Calculations on monoclinic Sb4S5 in P2_1 with r2SCAN+D3(BJ) (remark: without LO-TO splitting) yield a top zone-centre optical mode of 354 cm-1. With LDA, we obtain for monoclinic As2Te5 in C2/m (remark: without LO-TO splitting) a top zone-centre optical mode of 188 cm-1. With HSE06, we obtain for monoclinic CsRbH2S2 in Pm (+1.5% biaxial strain parallel to (100)) (remark: doubtful: the differences between the cells may be largely numerical noise or rounding; without LO-TO splitting) a top zone-centre optical mode of 2686 cm-1. Calculations on PtGe2 in Pnnm (+2% biaxial strain in the (001) plane) with r2SCAN (remark: without LO-TO splitting) yield a top zone-centre optical mode of 241 cm-1. With r2SCAN, we obtain for orthorhombic mercuric sulfate in Pmn2_1 (remark: without LO-TO splitting) a top zone-centre optical mode of 1130 cm-1. Calculations on triclinic Pb2HfZrO6 in P1 (under an applied pressure of 6 GPa) with PBEsol (remark: without LO-TO splitting) yield a top zone-centre optical mode of 799 cm-1. With PET-OMAD-S (machine-learned potential), we obtain for Ba2MgSeO6 in Fm-3m (remark: without LO-TO splitting) a top zone-centre optical mode of 671 cm-1. With LDA, we obtain for rhombohedral BaAs2Te4 in R-3m (remark: without LO-TO splitting) a top zone-centre optical mode of 201 cm-1. With HSE06, we obtain for trigonal W2MoGeC4 in P3m1 (in the W2MoSiC4 lattice) (remark: without LO-TO splitting) a top zone-centre optical mode of 783 cm-1. With PET-OMat-S+D3(BJ) (machine-learned potential), we obtain for trigonal MgCd2Zn5S8 in P3m1 (remark: without LO-TO splitting) a top zone-centre optical mode of 394 cm-1. With r2SCAN, we obtain for cubic ScNiAs in F-43m (-1.5% biaxial strain parallel to (001)) (remark: without LO-TO splitting) a top zone-centre optical mode of 282 cm-1. With PBEsol, we obtain for RbInO2 in R-3m (remark: without LO-TO splitting) a top zone-centre optical mode of 463 cm-1. Calculations on triclinic LiInSnTe3Se in P1 with HSE06 (remark: without LO-TO splitting) yield a top zone-centre optical mode of 309 cm-1. Calculations on monoclinic NaRbBi2Te4 in C2 with PBEsol (remark: without LO-TO splitting) yield a top zone-centre optical mode of 150 cm-1. With HSE06, we obtain for Y2Ir2Cu in Immm (-4.5% uniaxial strain along [010]) (remark: without LO-TO splitting) a top zone-centre optical mode of 210 cm-1. Calculations on rhombohedral Zn2ScGa3O8 in R-3m with PBEsol (remark: without LO-TO splitting) yield a top zone-centre optical mode of 666 cm-1. Calculations on monoclinic InGeS3 in C2/m (-3% biaxial strain in (001), no Poisson relaxation) with r2SCAN+D3(BJ) (remark: without LO-TO splitting) yield a top zone-centre optical mode of 443 cm-1. With HSE06, we obtain for rhombohedral In2GeS in R-3m (remark: without LO-TO splitting) a top zone-centre optical mode of 160 cm-1. With PBEsol, we obtain for trigonal HfZr2MoN4 in P3m1 (remark: without LO-TO splitting) a top zone-centre optical mode of 619 cm-1. Calculations on InAl3As4 in Amm2 with r2SCAN (remark: without LO-TO splitting) yield a top zone-centre optical mode of 371 cm-1. Calculations on TiPtZnIn in F-43m (on the lattice of TiNiZnIn) with MACE-MPA-0 (machine-learned potential) (remark: without LO-TO splitting) yield a top zone-centre optical mode of 227 cm-1. With MEAM (force field), we obtain for orthorhombic YPd in Cmcm (ε_[010] = -2.4%, uniaxial) (remark: without LO-TO splitting) a top zone-centre optical mode of 219 cm-1. Calculations on rhombohedral cadmium oxide in R3m with PBEsol (remark: without LO-TO splitting) yield a top zone-centre optical mode of 448 cm-1. As measured, CdO (rocksalt, Fm-3m) has a highest zone-centre phonon of 262 cm⁻¹ (infrared measurements). Calculations on orthorhombic Ga3In2As4Sb in Imm2 with r2SCAN (remark: without LO-TO splitting) yield a top zone-centre optical mode of 255 cm-1. Calculations on monoclinic Sr4Pt in P2/m with HSE06 (remark: without LO-TO splitting) yield a top zone-centre optical mode of 131 cm-1. With r2SCAN, we obtain for pyrochlore Lu2V2O7 (under an applied pressure of 12 GPa) (remark: without LO-TO splitting) a top zone-centre optical mode of 778 cm-1. Calculations on orthorhombic WPdPt in Cmcm (+3.6% biaxial strain parallel to (100)) with r2SCAN (remark: without LO-TO splitting) yield a top zone-centre optical mode of 196 cm-1. Calculations on hexagonal BaRh3B2 in P6/mmm with r2SCAN (remark: without LO-TO splitting) yield a top zone-centre optical mode of 545 cm-1. Calculations on Pb2AlTaO6 in Pmm2 with PBEsol (remark: without LO-TO splitting) yield a top zone-centre optical mode of 731 cm-1. With HSE06, we obtain for rhombohedral rubidium hexafluorotungstate(V) in R-3 (remark: without LO-TO splitting) a top zone-centre optical mode of 702 cm-1. Calculations on cubic CsRbZnSe in F-43m (in the CsRbZnTe lattice) with r2SCAN (remark: without LO-TO splitting) yield a top zone-centre optical mode of 66 cm-1. Calculations on monoclinic YScC in P2/m (ε_[010] = +0.8%, uniaxial) with PET-OMat-S (machine-learned potential) (remark: without LO-TO splitting) yield a top zone-centre optical mode of 504 cm-1.